Calculated properties

Within SevenNet-l3i5 (machine-learned potential), Ba2FeZnN in P4/mmm, #123 (remark: not the ground state) is found to have a mean atomic volume of 25.3 Å^3/atom.

CsBiSSe in R3m, #160 (+0.8% equibiaxial strain in (0001)) was studied in DFT (PBEsol), where its mean atomic volume equals 31.6 Å^3/atom.

Within r2SCAN meta-GGA, Mg2AgAu3Zn10 in Cm, #8 is found to have a mean atomic volume of 16.0 Å^3/atom.

Li2InBS4 in I-4 was studied in HSE06 hybrid DFT, where its mean atomic volume equals 18.7 Å^3/atom.

Within EAM (force field), Pd4Ag5 in C2/m, #12 (+1.5% equibiaxial strain in (001)) is found to have a mean atomic volume of 16.0 Å^3/atom.

ordered PtSe1.8Te0.2 in Cm, #8 (-1.2% uniaxial deformation along [001]) was studied in r²SCAN+D3(BJ), where its mean atomic volume equals 21.2 Å^3/atom.

Within CHGNet 0.3.0 (machine-learned potential), YNiCuZn in R3m (-2% uniaxial strain along [11-20]) is found to have a mean atomic volume of 17.1 Å^3/atom.

Ti2Ag in I4/mmm, #139 (+1.5% uniaxial deformation along [100]) was studied in DFT (PBEsol), where its mean atomic volume equals 16.7 Å^3/atom.

Within DFT (PBEsol), Al7P2As3Bi2 in R3m (+1.6% biaxial strain in the (0001) plane) is found to have a mean atomic volume of 25.0 Å^3/atom.

Within HSE06 hybrid DFT, IrRh7 in Fm-3m, #225 is found to have a mean atomic volume of 13.5 Å^3/atom.

Within HSE06 hybrid DFT, V4AuAlB2 in P-6m2, #187 is found to have a mean atomic volume of 12.4 Å^3/atom.

When C7H7ClO4 (P-1) at ambient pressure is measured, the volume is 10.36 Å³/atom (120 K, diffraction). C7H7ClO4 in P-1, #2 (pressure: 1 GPa) was studied in PET-MAD-S 1.6+D3(BJ) (machine-learned potential), where its mean atomic volume equals 9.3 Å^3/atom.